Simulation summary

Ti2V2Au (space group I4/mmm, no. 139) | LDA | density of states within about 0.2 eV of the Fermi level: 0.975 states/eV per atom
W2Ta (space group Cmcm), on the lattice of W2Mo | r2SCAN | calculated band gap: 0.00 eV
SnPb4Se4Te (space group R3m, no. 160) | rVV10 (remark: doubtful) | mean electron mass: 0.12 electron masses
Sc3CoAl3Si2 (space group P-62m, no. 189) | HSE06 | bulk modulus: 116 GPa
Cs2AgTlCl5F (space group I4mm) | PBEsol | energy of formation: -1.41 eV per atom
Sb2ScAlO6 (space group R3m), +0.75% shear strain between [1-100] and [0001] | PBEsol | calculated smallest direct gap: 3.175 eV
SrHN (space group I4mm, no. 107) | PET-OMAD-S+D3(BJ) (machine-learned potential) (remark: without LO-TO splitting) | top optical phonon: 3248 cm⁻¹
MgCd3SeTe3 (space group R3m) | r2SCAN | mean electron mass: 0.12 electron masses
KNaZn2As2 (space group P-3m1, no. 164) | PBEsol | volume: 23.4 Å³ per atom
SrPbSSe (space group R3m, no. 160) | WC | hole mass (harmonic mean over directions): 0.346 m_e
2H-tantalum disulfide, under uniaxial strain of +3% in the [11-20] direction | rev-vdW-DF2 (remark: without LO-TO splitting) | top optical phonon: 392 cm⁻¹ [lab value: unstrained TaS2 (2H, P63/mmc): highest zone-centre phonon = 404 cm⁻¹ (single crystal, 300 K, Raman spectroscopy)]
In5PAs2Sb2 (space group C2/m) | vdW-DF-cx | density of states within about 0.2 eV of the Fermi level: 0.519 states/eV per atom
TiIr (space group Cmcm) | HSE06 | lowest optical phonon at the zone centre (negative if imaginary): 79.99 cm⁻¹
CaCdSn2O6 (space group Imm2, no. 44), lattice fixed to that of CaMgSn2O6 | HSEsol+SOC | calculated smallest direct gap: 3.575 eV
Ge3PO4F3 (space group P1, no. 1) | PBEsol (remark: doubtful) | lattice constant a: 4.565 Å | lattice constant b: 6.873 Å | lattice constant c: 6.952 Å
BeHg3S2Se2 (space group Fmm2, no. 42), -1% isotropic strain within the (001) plane | HSE06 | volume: 23.8 Å³ per atom